Ga2Mn3O8 (#12) by r2SCAN+U+rVV10 -> calculated Eg 1.60 eV
RbAlTi3O8 (Cm) by r²SCAN -> calculated Eg 3.04 eV
BaF10Te2 (#15) by HSE06 with spin-orbit coupling -> calculated Eg 6.46 eV
CsN2Ta (#122) by G0W0 with spin-orbit coupling -> calculated Eg 3.40 eV; vs experimental value: CsN2Ta (Fd-3m): band gap = 2.2 eV (powder, diffuse reflectance)
Cd2O7V2 (#227) by HSE06 -> calculated Eg 2.40 eV
CdV2O6 (Pbcn) by HSE06 -> calculated Eg 3.69 eV
Cu7F48LiSb8 (#225) by HSE06 -> calculated Eg 0.63 eV
orthorhombic CaO3Zr (#62) by r2SCANh -> calculated Eg 5.47 eV
BaCN2 (#166) by HSE06 -> calculated Eg 4.01 eV
MgCdO2 (R-3m) by r2SCANh -> calculated Eg 2.90 eV
F6K3Y (#14) by DD-r2SCANH with spin-orbit coupling -> calculated Eg 12.65 eV
alpha-MoNiO4 (#12) by r²SCAN -> calculated Eg 2.48 eV; vs experimental value: band gap = 2.0 eV